The (001) surface of sellaite (MgF2) (4.6 Å film) was studied in HSE06+D3(BJ), where its theoretical Eg (direct) equals 7.628 eV. In experiments on bulk MgF2 (P42/mnm), the band gap is 12.4 eV (reflectance).
Within r2SCAN+rVV10, a 2D form of As2Te3 (C2/m) (3 layers) is found to have a theoretical Eg (direct) of 0.600 eV. Experimentally, bulk As2Te3 (C2/m) has a band gap of 1.0 eV (298 K).
Within GGA-PBEsol, ordered CdS0.25Se0.25Te0.5(11-20) (R3m) (11.0 Å film) is found to have a theoretical Eg (direct) of 1.182 eV.
Within r2SCAN meta-GGA, α-quartz SiO2(0001) (P3_221) (5.4 Å film) is found to have a theoretical Eg (direct) of 4.322 eV. Measurements on bulk SiO2 (P42/mnm) find an optical gap of 8.75 eV (single crystal, 290 K, optical absorption threshold).
Within DFT-LDA, chalcopyrite MgSiN2(110) (6.5 Å film) is found to have a theoretical Eg (direct) of 2.653 eV. Measurements on MgSiN2 (Pna21) find a smallest direct gap of 6.35 eV (film, optical transmittance).
A 2D form of BiSb5Te9 (Cm) (1 layer) was studied in HSEsol, where its theoretical Eg (direct) equals 1.229 eV.
A 2D form of ordered W0.5Mo0.5Se2 (Cm) (2 layers) was studied in HSE06@PBE, where its theoretical Eg (direct) equals 1.869 eV. In the lab, bulk W0.5Mo0.5Se2 (alloy, P63/mmc) shows a smallest direct gap of 1.6 eV (80 K, reflectance).
Within PBE0@PBE, In2AlP2Sb (Imm2) is found to have a theoretical Eg (direct) of 1.595 eV.